At the r2SCAN level, La3Pt3Bi4 (space group I-43d) shows a lattice constant a of 10.23 Å, a density of 11.41 g/cm³ and a mean distance to the nearest neighbour of 2.942 Å.

According to PBE, B2NP (space group R3m) (-1.5% biaxial strain in the (0001) plane) has a strain normal to the (0001) plane of 0.367 %.

According to PBEsol, NaSbTe₂ (space group R3̄m) has a calculated smallest direct gap of 1.041 eV. Experiment gives NaSbTe2 (alloy, Fm-3m) a band gap of 0.47 eV.

According to HSE06@PBE, Mo2SSe3 (space group P-6m2) (-1.5% biaxial strain in the (0001) plane) has a calculated smallest direct gap of 1.707 eV.

According to r2SCAN, HfSeTe (space group C2/m) (Cm chemical order, 58% hetero-pairs) has a density of states within about 0.4 eV of the Fermi level of 0.121 states/eV per atom.

According to PBEsol, 6H-silicon carbide ((0001)-plane biaxial strain: -1%) has a hole mass (harmonic mean over directions) of 0.730 m_e, an energy relative to the unstrained cell of 3.995 meV/atom and a mean in-plane stress, positive in tension of -6.215 GPa. In experiments on unstrained SiC (6H, P63mc), the hole mass is 1 m_e.

According to LDA, AuSn2 (space group Pbca) has a calculated band gap of 0.00 eV. Measurements on AuSn2 (Pbca) find a band gap of 0 eV (a metal, no gap).

At the HSE06 level, CaFeSi2O6 (space group C2/c) (spins ferromagnetic) shows a largest spin moment on one atom of 3.692 μB.

At the PBEsol level, K₂HF (space group P4/mmm) (remark: without LO-TO splitting) shows a highest zone-center phonon of 652 cm-1.

According to PBEsol, perovskite potassium magnesium trifluoride has a bulk modulus of 73 GPa. Experiment gives it a bulk modulus of 75.11 GPa (cubic perovskite, 293 K, adiabatic, from single-crystal elastic constants, ultrasonic pulse).

At the LDA level, ordered Al₁.₇₅In₀.₂₅NP (space group Cm) ((010)-plane biaxial strain: +1%) shows an energy relative to the unstrained cell of 2.393 meV/atom and a mean in-plane stress, positive in tension of 2.552 GPa.

At the PBEsol level, MnP-type IrSi (space group Pnma) shows a density of states within about 0.2 eV of the Fermi level of 0.376 states/eV per atom.

According to LDA, In4Te3 (space group R-3m) (remark: doubtful: it includes the strain energy of another functional's geometry) has a formation energy of -0.24 eV/atom. Measurements on In4Te3 (Pnnm) find a formation enthalpy of -235.5 kJ/mol (powder, 298.15 K, bomb calorimetry of the reaction with Te to InTe).

At the PET-OMAD-S (machine-learned potential) level, Nb₄C₃Hf (space group P6₃/mmc) ((0001)-plane biaxial strain: +1.5%) shows a volume of 13.7 Å³/atom.

According to PBE, CaHgAs (space group P6₃/mmc) has a formation energy of -0.52 eV/atom.

At the r2SCAN level, ZrTiVSi₃ (space group Amm2) (+1.5% [001]/[010] shear strain) shows a density of states within about 0.2 eV of the Fermi level of 0.417 states/eV per atom, an energy relative to the unstrained cell of 1.224 meV/atom and a shear stress of 1.691 GPa.

According to rev-vdW-DF2, lanthanum yttrium oxide (space group P3̄m1) (+3.38% [112̄0]/[11̄00] shear strain) has a calculated smallest direct gap of 3.578 eV.

At the r2SCAN+rVV10 level, CdI2-type tin(IV) selenide (remark: without LO-TO splitting) shows a highest zone-center phonon of 248 cm-1.

At the PBEsol level, Ge₂Bi₂Se₅ (space group Cm) (remark: doubtful: the gap is so narrow that the bands may be inverted) shows an electron effective mass of 0.13 m_e.

According to PBE, rhombohedral BTO (space group R3m) has a volume of 13.5 Å³/atom. Experiment gives BaTiO3 (R3m) a volume of 12.83 Å³/atom (diffraction).

At the PBE level, Sc₂Ni₂N₃I₃ (space group P6̄m2) shows a density of states within about 0.2 eV of the Fermi level of 0.309 states/eV per atom, a spin polarisation near the Fermi level of 24.25 % and a largest spin moment on one atom of 0.856 μB.

According to PBE, HfSiC₂ (space group R3m) ((0001)-plane biaxial strain: +2.25%) has an energy relative to the unstrained cell of 12.78 meV/atom and a mean in-plane stress, positive in tension of 6.610 GPa.

According to SevenNet-0 (machine-learned potential), CaCd2ZnO4 (space group Pm) has a lowest optical phonon at the zone centre (negative if imaginary) of 64.65 cm⁻¹.

At the GW (G0W0@PBE) level, ordered Hf₀.₅Zr₀.₅GeO₄ (space group I4̄) shows a calculated band gap of 5.76 eV.

According to MACE-MPA-0 (machine-learned potential), AgLiTaNbO₆ (space group R3) (+1% strain applied along the [0001] axis) has an energy relative to the unstrained cell of 0.546 meV/atom and a uniaxial stress, positive in tension of 1.466 GPa.

At the PBEsol level, Li2TaNbO6 (space group R-3) shows an electron effective mass of 0.62 m_e.

At the PBEsol level, copper cadmium tin selenide (space group P3̄m1) (at p = 5 GPa) (remark: doubtful) shows a density of states at the Fermi level of 0.547 states/eV per atom.

According to PBE0, La₂Hf₂O₅Se₂ (space group I4/mmm) (at p = 4 GPa) has a calculated band gap of 3.37 eV.

At the HSE06@PBE level, ZnSnO₂ (space group P4mm) shows a calculated smallest direct gap of 2.425 eV.

At the PBEsol level, HfZrCN (space group R3m) ((0001)-plane biaxial strain: -0.8%) shows a strain normal to the (0001) plane of 0.503 %.

According to PBEsol, La₃Y₃TaNbO₁₄ (space group P1) (+1.6% (001) biaxial strain, out-of-plane dimension fixed) has a hole mass (harmonic mean over directions) of 1.968 m_e, an energy relative to the unstrained cell of 5.421 meV/atom and a mean in-plane stress, positive in tension of 4.108 GPa.

At the r2SCAN level, InAl₂P₃ (space group P3m1) (constrained to the InAl₂As₃ lattice) shows a calculated smallest direct gap of 1.747 eV.